According to rigid-ion Morse (force field), cubic strontium titanate in Pm-3m (-3% uniaxial strain parallel to [001]) has a V/N of 12.0 A^3/atom. In experiments on unstrained SrTiO3 (Pm-3m), the volume is 11.91 Å³/atom (diffraction).

At the PET-OMAD-S (machine-learned potential) level, Si in Ia-3 (+2% biaxial strain in the (001) plane, other dimensions held) shows a total energy per atom referenced to zero strain of 8.800 meV/atom and an average in-plane normal stress (+ tensile, − compressive) of 3.743 GPa.

According to DFT-PBEsol, Ge5Si3C2 in R3m (+3% biaxial strain parallel to (0001), zero out-of-plane strain) has a density of states N(E) averaged over approximately EF ± 0.2 eV of 0.101 states/eV per atom and an average in-plane normal stress (+ tensile, − compressive) of 5.307 GPa.

At the PBE+D3(BJ) level, As3Al2B3N8 in Pmm2 shows a ρ of 3.821 g/cm3, a ⟨dNN⟩ of 1.629 Å, a cell parameter a of 2.812 Å, a cell parameter along the b axis of 5.839 Å, a unit-cell edge length c of 11.20 Å and an As-site bond length averaged over the 3 nearest neighbours of 1.991 Å.

According to DFT-PBEsol, LuZrNbAl in Pmm2 has a computed VBM–CBM gap of 0.00 eV.

At the DFT-PBEsol level, K2TaNbO6 in P4/mmm (under 2 GPa) shows a V/N of 12.6 A^3/atom.

According to DFT-PBEsol, YGe2NbO8 in I-4 (+2% uniaxial strain along [100]) (remark: doubtful) has a directionally averaged hole effective mass (harmonic mean) of 1.356 m_0.

According to DFT-PBEsol, Ba2Ca3As2O2 in I4/mmm has a ρ of 4.426 g/cm3, a ⟨dNN⟩ of 2.679 Å, a cell parameter a of 4.608 Å, a unit-cell edge length c of 20.38 Å and a Ca-site bond length averaged over the 4 nearest neighbours of 2.693 Å.

At the DFT-PBEsol level, B2NP in P3m1 shows a lowest optical-branch frequency at the BZ center (negative for an imaginary mode) of 266.0 cm^-1.

At the PBE+U level, Co4SO7 in I-4m2 shows a ΔEf of -1.07 eV/atom.

According to r2SCAN+rVV10, 2H-niobium disulfide has a density of states N(E) averaged over approximately EF ± 0.2 eV of 0.891 states/eV per atom.

At the PET-OMAD-S (machine-learned potential) level, Ga5AlN5P in P3m1 shows a Hill-averaged shear modulus GH of 80.27 GPa, a Hill-averaged Young's modulus of 205.4 GPa, a C11 of 259.3 GPa, a C12 of 112.1 GPa, a C13 of 85.12 GPa and a C33 of 313.6 GPa.

At the BLYP level, a sheet of GeSSe (remark: doubtful) shows a valence band maximum below the vacuum level of 5.28 eV.

According to WC, SrAlSnH in P3m1 has an electron effective mass of 0.22 m_0.

At the DFT-PBE level, Fe2RuNi in P2/m (keeping the Fe2CoNi lattice) shows a total magnetic moment per atom of 0.89 Bohr magnetons per atom.

At the SevenNet-l3i5 (machine-learned potential) level, ZrNbTi2O8 in C222 shows a lowest optical-branch frequency at the BZ center (negative for an imaginary mode) of 60.81 cm^-1.

According to DFT (LDA), Cd4MnS5 in R3m (-3% biaxial strain parallel to (0001), zero out-of-plane strain) has a largest local magnetic moment (spin contribution) of 3.849 μB and a total energy per atom referenced to zero strain of 21.39 meV/atom.

At the DFT-PBEsol level, 2H-SiGe shows a V/N of 21.5 A^3/atom.

At the DFT-PBEsol level, MgPdO2 in R-3m shows a ρ of 6.540 g/cm3, a ⟨dNN⟩ of 2.135 Å, a cell parameter a of 3.070 Å, a unit-cell edge length c of 15.19 Å and a Pd-site bond length averaged over the 6 nearest neighbours of 2.276 Å.

According to GW (G0W0@LDA), SnSiO4 in Cmmm (-4.5% biaxial strain in the (100) plane) has a computed VBM–CBM gap of 5.16 eV.

At the GLLB-SC level, corundum-type indium oxide in R-3c (biaxial ε∥ = -2.4%, (0001) plane) shows a computed VBM–CBM gap of 3.05 eV. Experiment gives unstrained In2O3 (corundum (α), R-3c) an optical gap of 3.7 eV.

At the DFT-PBE level, a 2D sheet of WReS4 shows a ⟨dNN⟩ of 2.401 Å, a height difference Δz between the highest and lowest atoms of 3.265 Å, a cell parameter a of 3.160 Å, a cell parameter along the b axis of 5.551 Å and a Re-site bond length averaged over the 6 nearest neighbours of 2.409 Å.

According to DFT-PBEsol, WCoGe in P-62m (-3% biaxial strain parallel to (10-10), zero out-of-plane strain) has a computed VBM–CBM gap of 0.00 eV.

At the DFT-r2SCAN level, TaMoCN in P3m1 shows a V/N of 10.7 A^3/atom.

According to PET-OMat-S+D3(BJ) (machine-learned potential), vacancy-ordered double perovskite potassium hexabromostannate in Fm-3m has a ΔEf of -1.48 eV/atom. Experimentally, K2SnBr6 (phase not stated) has a formation enthalpy of -1218 kJ/mol (298 K).

At the SCAN level, BeZn3S4 in P3m1 shows an electron effective mass of 0.24 m_0.

At the DFT-PBE level, Ag2Cu7Sn2Bi in P3m1 shows a density of states N(E) averaged over approximately EF ± 0.4 eV of 0.247 states/eV per atom.

According to DFT-PBE, Ba4CdO5 in I4/mmm has a ρ of 5.920 g/cm3, a ⟨dNN⟩ of 2.499 Å, a cell parameter a of 3.922 Å, a unit-cell edge length c of 27.05 Å and a Cd-site bond length averaged over the 6 nearest neighbours of 2.619 Å.

According to DFT-PBEsol, hcp lanthanum ([11-20] axis strained by +2.4%, remaining dimensions unchanged) (remark: doubtful: the k-mesh, or the interpolation on it, may be too coarse) has a ⟨dNN⟩ of 3.662 Å, a distance from lanthanum to the closest atom in its first coordination shell of 3.662 Å and a longest center-to-vertex distance in the La coordination polyhedron of 3.746 Å.

According to DFT-PBEsol, PtCo3SnS2 in R-3m has a cell parameter a of 5.176 Å, a unit-cell edge length c of 13.11 Å, a ρ of 9.087 g/cm3, a ⟨dNN⟩ of 2.273 Å, a distance from cobalt to the closest atom in its first coordination shell of 2.136 Å and a longest center-to-vertex distance in the Co coordination polyhedron of 2.136 Å.

At the DFT (LDA) level, potassium niobate in P4mm (+1.6% uniaxial strain parallel to [100]) shows a computed VBM–CBM gap of 1.49 eV.

According to DFT-PBE, Cu3Co in P4/mmm has a ΔEf of 0.18 eV/atom.